DFT results

With rev-vdW-DF2, we obtain for the (100) surface of K3PtO2 in P42/mnm (9.4 Å film) a calculated bandgap energy of 0.00 eV. With PBEsol, we obtain for a B1 PbS(0 0 1) slab (12.0-Å-thick slab) a calculated bandgap energy of 1.25 eV. In experiments on bulk PbS (Fm-3m), the band gap is 0.42 eV (300 K). Calculations on an atomically thin sheet of 3R-MoSe2 (3 ML) with HSE06@PBE yield a calculated bandgap energy of 1.38 eV. In experiments on MoSe2 (R3m), the optical gap is 1.54 eV (nanostructure, 1 layer, photoluminescence). Calculations on the (10-10) facet of zincite (ZnO) (5.7-Å-thick slab) with PBE+D4 yield a calculated bandgap energy of 1.36 eV. Measurements on bulk ZnO (P63mc) find a band gap of 3.2 eV (300 K). Calculations on a sheet of BO2N in Pmm2 (1 layer) with HSE06@PBE yield a calculated bandgap energy of 2.43 eV. With HSE06@PBE, we obtain for a Ba2CdAs2(1 0 0) slab in Cmc21 (4.6-Å-thick slab) a calculated bandgap energy of 1.55 eV. Calculations on tetragonal GeO2 with HSE06@PBE yield a calculated bandgap energy of 2.98 eV. Measurements on GeO2 (P42/mnm) find a band gap of 4.68 eV (rutile). Calculations on an YInTeSe(11-20) slab in R3m (6.3-Å-thick slab) with HSE06 yield a calculated bandgap energy of 1.69 eV. Calculations on InPb4Te5 in I4/mmm with PBEsol yield a calculated bandgap energy of 0.00 eV. Calculations on Ca3NSb in Pm-3m with LDA yield a calculated bandgap energy of 0.39 eV. Calculations on a SnO2(0001) slab in P3221 (10.4-Å-thick slab) with HSE06@PBE yield a calculated bandgap energy of 3.45 eV. Measurements on bulk SnO2 (rutile, P42/mnm) find a band gap of 3.5 eV. Calculations on CaTa2O6 in P42/mnm with PBE yield a calculated bandgap energy of 2.61 eV. Experiment gives CaTa2O6 (phase not stated) a band gap of 4.0 eV.